DFT results

Calculations on Mn3Pt [Pm-3m] with DFT (PBE) (remark: not the ground state) yield a D(E) averaged from about 0.2 eV below to about 0.2 eV above EF of 1.125 states/eV per atom, a Fermi velocity averaged over the Fermi surface of 3.638 10⁵ m/s, a spin polarisation of the electronic states near the Fermi level of 15.41 % and a maximum local spin moment of 0.585 Bohr magnetons. In the lab, it shows an ordered moment of 3 μB (for Mn, give or take 0.3, at 77 K, by neutron diffraction, on a powder). Calculations on InBN2 [R3m] (P = 4 GPa) with DFT (PBE) (remark: without LO-TO splitting) yield a highest optical phonon frequency at Γ of 1154 cm⁻¹. Calculations on α-Sn [Fd-3m] with WC yield a D(E) averaged from about 0.2 eV below to about 0.2 eV above EF of 0.064 states/eV per atom, a polycrystalline shear modulus in the Voigt-Reuss-Hill approximation of 21.72 GPa, a VRH Young's modulus of 55.71 GPa, a C11 of 63.33 GPa, a C12 of 32.41 GPa and a C44 of 27.28 GPa. In the lab, Sn (Fd-3m) shows a C11 of 69 GPa (cubic, single crystal), a C12 of 29.3 GPa (semiconducting form) and a C44 of 36.2 GPa (semiconducting form). In the lab, Sn (I41/amd) shows a Young's modulus of 55 GPa (polycrystal, rolled). In the lab, Sn (β (tetragonal), I41/amd) shows a shear modulus of 20.6 GPa. Calculations on Al3B5As8 [Pm] (P = 3 GPa) with DFT-LDA yield a theoretical Eg of 0.00 eV. With DFT (PBE), we obtain for Al3P2As [P3m1] (+2.4% biaxial strain in the (0001) plane) a lowest optical-branch frequency at the BZ center (negative for an imaginary mode) of 80.54 cm⁻¹ and an average high-frequency dielectric constant of 8.736. Calculations on CdAuP3 [C2/m] with r2SCAN meta-GGA yield a density of states at the Fermi energy of 0.190 states/eV per atom. With HSE06 hybrid DFT, we obtain for Lu3GaO6 [R3] a theoretical Eg of 5.64 eV. Calculations on IrCu3 [R-3m] with DFT (PBE) yield a formation enthalpy of 0.05 eV atom⁻¹.